r2SCAN gives AlIn₃Sb₄ (space group Cm) (ε_biax = +3% in the (010) plane) a direction-averaged in-plane stress σ_ip (positive for tension) of 2.562 GPa. WC gives CrTiC₂ (space group R3̄m) an electronic DOS in a window of about ±0.2 eV centered on the Fermi energy of 0.475 states/eV per atom and an average band velocity magnitude at E_F of 2.906 10⁵ m/s. PBEsol predicts that Pt3NiCu8 (space group Pmmm) has a distance from Cu to its farthest first-shell neighbor of 2.610 angstrom. PBE+D3(BJ) gives aluminium trichloride (space group C2/m) (ε_biax = -0.75% in the (001) plane) an atomic volume of 22.2 Å^3/atom. Experimentally, unstrained AlCl3 (C2/m) has a volume of 22.09 Å³/atom (diffraction). PET-MAD-S 1.6 (machine-learned potential) predicts that SrBaNBr (space group R3m) has a bulk modulus of 43 GPa. SevenNet-0 (machine-learned potential) gives In3AlSb3As (space group Pmmm) (+1.6% uniaxial strain along [100], other dimensions held) an E_strained − E_unstrained of 1.638 meV atom⁻¹ and a uniaxial stress (+ tensile, − compressive) of 1.211 GPa. GW (G0W0@PBE) predicts that zinc-blende GaN (space group F-43m) (+2.4% biaxial strain in the (001) plane) has a calculated direct gap E_g,dir of 2.586 eV. Experimentally, unstrained GaN (F-43m) has a band gap of 3.28 eV. HSE06@PBE predicts that cadmium orthosilicate (space group I4/mmm) has a calculated direct gap E_g,dir of 3.269 eV. PET-OMat-S (machine-learned potential) gives Pt₂RuMo₃Si₃ (space group P3m1) an E_f of -0.12 eV atom⁻¹. MS2 predicts that YAlN2 (space group I41/amd) has a reciprocal of the direction-averaged inverse hole effective mass of 0.445 m_e. PBE predicts that open-framework elemental silicon (Si24) (space group Cmcm) (ε_biax = -0.75% in the (001) plane) has an atomic volume of 21.8 Å^3/atom. In the lab, unstrained Si (Fd-3m) shows a volume of 20.02 Å³/atom (298 K, diffraction). PBE predicts that Ba₂OI₂ (space group Cmmm) (uniaxial strain ∥ [010]: -1%) has a distance from Ba to its farthest first-shell neighbor of 2.623 angstrom and an average strain perpendicular to the loading direction of 0.273 %.